{"formula": "Zr-Ti-Pd-Au compound Zr₅Ti₃Pd₂Au₂", "sg": "Imm2", "xc": "PBEsol", "volume [Å³ per atom]": 18.6}
{"formula": "BeZnS₂ (beryllium zinc sulfide)", "sg": "Cm", "xc": "HSE06", "volume [Å³ per atom]": 16.9}
{"formula": "SrCa2As2P", "sg": "Amm2", "xc": "MACE-MPA-0 (machine-learned potential)", "volume [Å³ per atom]": 27.1}
{"formula": "Ca-Mg-Cu compound CaMg₂Cu₄", "sg": "I4/mmm", "xc": "PBEsol", "volume [Å³ per atom]": 16.5}
{"formula": "Sc-Pd-Ag compound Sc₂Pd₂Ag", "sg": "P4/mbm", "xc": "PBEsol", "volume [Å³ per atom]": 17.9}
{"formula": "layered perovskite SRO214", "xc": "r2SCAN", "volume [Å³ per atom]": 13.6, "experimental value": "volume = 13.60 Å³/atom (diffraction)"}
{"formula": "Heusler Ru₂TiSi", "xc": "rev-vdW-DF2", "volume [Å³ per atom]": 13.3}
{"formula": "Y-Lu-Ni-Cd compound Y₃LuNi₁₆Cd₄", "sg": "P4̄3m", "xc": "r2SCAN", "volume [Å³ per atom]": 14.0}
{"formula": "cadmium metavanadate", "sg": "Amm2", "xc": "PBEsol", "volume [Å³ per atom]": 17.1, "experimental value": "CdV2O6 (C2/m): volume = 12.01 Å³/atom (diffraction)"}
{"formula": "Nb₂SiC", "sg": "P6₃/mmc", "xc": "PBEsol", "volume [Å³ per atom]": 13.6}
{"formula": "CoRuNi4Cu6", "sg": "Cm", "xc": "PET-OMat-S (machine-learned potential)", "volume [Å³ per atom]": 11.5}
{"formula": "Pb₆S₅Se", "sg": "C2/m", "xc": "HSE06", "volume [Å³ per atom]": 27.0}
{"formula": "HfTiV₂O₈ (hafnium titanium vanadium oxide)", "sg": "Pm", "xc": "r2SCAN", "volume [Å³ per atom]": 17.0}
{"formula": "Tl₃AsSeS₂", "sg": "Cm", "xc": "r2SCAN", "volume [Å³ per atom]": 28.6}
{"formula": "Sc6Bi3Te2S", "sg": "C2/m", "xc": "HISS+SOC", "volume [Å³ per atom]": 24.5}
{"formula": "Fr₃YLu₂S₆ (francium yttrium lutetium sulfide)", "sg": "C2/m", "xc": "PET-MAD-S 1.6+D3(BJ) (machine-learned potential)", "volume [Å³ per atom]": 28.7}